Computed values

Formula, Symmetry, System, Method, Remark, Result, expt.
AlAs, -, -, PBE+D3(BJ), -, calculated band gap 1.44 eV, band gap 2.16 eV
NiRb2F6, Fm-3m, -, PBE0, -, calculated smallest direct gap 5.194 eV, -
ZrHf3O8, Pmm2, -, DFT-PBEsol, -, volume 11.0 Å³/atom, -
Mg2SiSe6S, -, "sheet, +0.75% biaxial strain in its plane", DFT (r2SCAN), "doubtful: the cells may differ in a second way, such as a distortion that only some of them made, so their differences needn't come from the stated change", ionization energy 6.29 eV, -
Si2GeSn, Cm, uniaxially strained by -1% along [100], GFN1-xTB (tight binding), -, volume 24.5 Å³/atom, -
In3AsSb2, Imm2, -, revPBE, -, shear modulus (Hill average) 20.72 GPa; Young's modulus (Hill average) 52.54 GPa; Poisson's ratio (Hill average) 0.268; Vickers hardness (empirical estimate) 3.128 GPa; longitudinal speed of sound in a polycrystal 3.543 km/s; transverse speed of sound in a polycrystal 1.995 km/s, -
BScN2, P-4m2, -, DFT-PBE, -, lowest optical phonon at the zone centre (negative if imaginary) 198.0 cm⁻¹, -
Ba2NbPbO6, Amm2, -, MACE-MPA-0 (machine-learned potential), without LO-TO splitting, top optical phonon 678 cm-1, -
VMnO3, R3c, -, LAK, -, net moment 1.20 μB/atom, -
AlGaNAs, Pmm2, uniaxially strained by -3% along [001], DFT-PBEsol, -, volume 15.9 Å³/atom, -
ZnCs3Cl5, I4/mcm, -, DFT-PBE, doubtful, hole mass (harmonic mean over directions) 2.237 m_e, -
NbScGe4, F222, in the unit cell of ScNbSi4, DFT-PBEsol, -, density of states within about 0.2 eV of the Fermi level 0.319 states/eV per atom, -
CdY2O4, I4/mmm, pressure: 4 GPa, MACE-MPA-0 (machine-learned potential), -, volume 13.8 Å³/atom, -
Ge3SiO8, C2/m, -0.8% uniaxial strain along [100], PBEsol+D3, -, calculated band gap 1.86 eV, -
In8GeSiO16, P-1, -, DFT-PBEsol, -, longest distance from O to its first shell of neighbours 2.300 Å, -
Co2VGe, Fm-3m, pressure: 4 GPa, DFT-PBEsol, -, calculated band gap 0.00 eV, -
MoSeTe, P-3m1, -1.2% (0001) biaxial strain, GW (G0W0 from LDA), doubtful, calculated band gap 0.69 eV, -
AlGa2ScO6, R3, -, DFT-PBEsol, -, elastic constant C33 312.6 GPa; elastic constant C44 86.27 GPa; Poisson's ratio (Hill average) 0.303; longitudinal speed of sound in a polycrystal 8.016 km/s; transverse speed of sound in a polycrystal 4.258 km/s; elastic Debye temperature 660.9 K, -
TiS, P6_3/mmc, -, BLYP, -, calculated band gap 0.00 eV, -
ilmenite NaSbO3, -, "(0001) plane strained biaxially by +2.4%, remaining dimensions unchanged", DFT-PBE, -, lowest optical phonon at the zone centre (negative if imaginary) 140.0 cm⁻¹; mean electronic relative permittivity 3.411; long-wavelength refractive index (mean over directions) 1.847; birefringence (extraordinary less ordinary index) -0.275, "unstrained NaSbO3 (R-3): refractive index 1.75 (powder, commercial grade, about 95% pure), size of the birefringence 0.21 (at 589 nm, optically negative, rotary compensator)"
InRuLa2O6, Fm-3m, -, DFT (LDA), -, density of states within about 0.2 eV of the Fermi level 0.462 states/eV per atom; largest spin moment on one atom 0.449 μB, -
SiGe, P3m1, +1.2% biaxial strain in the (0001) plane, DFT-PBEsol, -, calculated band gap 0.36 eV, "Si0.5Ge0.5 (alloy, amorphous): optical gap 1.43 eV (film, hydrogenated a-Si,Ge:H, about 50 at.% Ge, magnetron sputtered, Tauc plot)"
Mg3P2, P-3m1, -1% biaxial strain in the (0001) plane, PET-OMat-S (machine-learned potential), -, "energy relative to the unstrained cell 1.796 meV/atom; mean in-plane stress, positive in tension -1.476 GPa", -
AlYO3, R-3, +0.5% (0001) biaxial strain, DFT-PBEsol, -, "energy relative to the unstrained cell 0.564 meV/atom; mean in-plane stress, positive in tension 1.881 GPa", -
rutile NbO2, -, -, PET-OMat-S (machine-learned potential), -, elastic constant C44 81.61 GPa; Poisson's ratio (Hill average) 0.321; longitudinal speed of sound in a polycrystal 7.962 km/s; transverse speed of sound in a polycrystal 4.091 km/s; elastic Debye temperature 591.2 K, "NbO2 (I41/a): Debye temperature 597 K (from elastic constants, from low-temperature ultrasonic elastic constants); NbO2 (tetragonal, I41/a): Poisson's ratio 0.318 (298 K, Hill average from single-crystal constants, ultrasonic pulse), longitudinal speed of sound 7.832 km/s (296 K, Hill average from single-crystal constants, ultrasonic pulse), transverse speed of sound 4.069 km/s (298 K, Hill average from single-crystal constants, ultrasonic pulse)"
GeSi5N8, R-3m, pressure: 6 GPa, HSE06@PBE, -, calculated band gap 3.81 eV, -
SnSiO4, P2, -, hybrid DFT (HSE06), -, calculated band gap 4.00 eV, -
ZrSnS4, P2/m, -, PBE+D3(BJ), -, bulk modulus 35 GPa, -
InScSi2O7, C2/c, -, DFT-PBEsol, -, mean electron mass 0.46 m_e, -
BiPb2TaO6, Pmm2, -, DFT-PBE, without LO-TO splitting, top optical phonon 811 cm-1, -
ScSbSe2Te, -, sheet, hybrid DFT (HSE06), -, calculated smallest direct gap 1.800 eV, -
MoWS2Se2, Pm, +1.5% (001) biaxial strain, DFT (r2SCAN), -, mean electron mass 0.57 m_e, -